With r2SCAN meta-GGA, we obtain for TiVCo2Sb2 (space group P-4m2) (remark: without LO-TO splitting) an ω_max(Γ) of 272 cm⁻¹.
With HSE12s, we obtain for Ca4Ga6O13 (space group I-43m) (at the lattice parameters of Ca4Al6O13) (remark: without LO-TO splitting) an ω_max(Γ) of 820 cm⁻¹.
Calculations on CoCuAl2 (space group Cmme) (on the lattice of IrCuAl2) with r2SCAN+rVV10 yield a computed E_gap of 0.0 eV.
Calculations on ordered BaSe0.5Te0.5 (space group R-3m) with DFT (PBEsol) yield a crystal density of 5.214 g/cc, an average nearest-neighbor distance of 3.339 Å, a unit-cell edge length a of 4.761 Å, a lattice constant c of 23.42 Å and a mean distance d_avg of the 6 nearest atoms from the Ba site of 3.373 Å.
With TASK, we obtain for Fr2Cs3RbH6 (space group Cm) (remark: doubtful) a conduction-band effective mass of 0.49 mₑ.
Calculations on PtSn2S3Se3 (space group P3m1) with PET-OMat-S (machine-learned potential) (remark: doubtful: it includes the strain energy of another functional's geometry) yield a ΔH_f of -0.3 eV per atom.
Calculations on CuZnSn2O6 (space group R3) with r2SCAN meta-GGA yield a volume of 11 Å3/atom.
Calculations on TaTiW (space group Imma) with HSE06 hybrid DFT yield a computed E_gap of 0.0 eV.
With HSE06 hybrid DFT, we obtain for La2OSeF2 (space group R-3m) (remark: without LO-TO splitting) an ω_max(Γ) of 517 cm⁻¹.
With SevenNet-l3i5 (machine-learned potential), we obtain for Er2BiTe (space group R-3m) an incompressibility of 53 GPa.
Calculations on ordered Ge0.4Si0.6 (space group Cm) with DFT (PBEsol) yield a volume of 21 Å3/atom.
With PET-OMAD-S (machine-learned potential), we obtain for BaPt3Ga4 (space group P4/mmm) a lowest optical phonon frequency at Γ (imaginary shown as negative) of 51.68 cm⁻¹.
Calculations on Sr6ZrSe8 (space group Fm-3m) with DFT (PBEsol) yield a reciprocal of the direction-averaged inverse hole effective mass of 0.525 mₑ, a Hill shear modulus of 25.85 GPa, an aggregate Young's modulus Y (VRH) of 64.18 GPa, a c11 of 92.87 GPa and a c12 of 15.56 GPa.
Calculations on InGa5P6 (space group P-4m2) with DFT (PBEsol) yield a lowest optical phonon frequency at Γ (imaginary shown as negative) of 57.70 cm⁻¹, a mean κ_lat (T = 300 K) of 45.40 W/(m K), a κ_L (⊥ c, 300 K) of 52.36 W/(m K), a κ_L along the c axis at 300 K of 31.48 W/(m K) and an isotopically pure lattice thermal conductivity κ_pure at 300 K, averaged over x, y and z of 48.00 W/(m K).
With HISS, we obtain for BaIrNiCu (space group R3m) (under biaxial strain of +1.6% in the (0001) plane, other dimensions fixed) a computed E_gap of 0.0 eV.
Calculations on YGeTe3 (space group P-31m) with rVV10 yield a lowest optical phonon frequency at Γ (imaginary shown as negative) of 34.75 cm⁻¹.
With r2SCAN+SOC, we obtain for In2Al2PSb3 (space group P-4m2) a computed direct gap E_g,dir of 0.637 eV.
With SevenNet-0 (machine-learned potential), we obtain for Au3AsSe4 (space group P-43m) a volume of 27 Å3/atom.
Calculations on Ba2LiAuAs2 (space group P-6m2) (-2% biaxial strain parallel to (10-10)) with DFT (PBEsol) yield a lowest optical phonon frequency at Γ (imaginary shown as negative) of 58.86 cm⁻¹.
With HSE06+D3, we obtain for BiSeBr (space group P21/m) a lowest optical phonon frequency at Γ (imaginary shown as negative) of 31.16 cm⁻¹.
With mBEEF, we obtain for RbIO3 (space group Pmn21) a computed E_gap of 3.4 eV. In the lab, RbIO3 (R3m) shows an optical gap of 4.0 eV (at an unstated temperature).
Calculations on delafossite AgAlO2 (space group R-3m) (+0.8% biaxial strain in the (0001) plane) with PET-MAD-S 1.6+D3(BJ) (machine-learned potential) yield a volume of 11 Å3/atom. Measurements on unstrained AgAlO2 (P63/mmc) find a volume of 11.09 Å³/atom (diffraction).
Calculations on 1T-ZrTe2 (space group P-3m1) with rVV10 yield a volume of 31 Å3/atom.
Calculations on AgZnPO4 (space group I-4) with MACE-MPA-0 (machine-learned potential) (remark: without LO-TO splitting) yield an ω_max(Γ) of 946 cm⁻¹.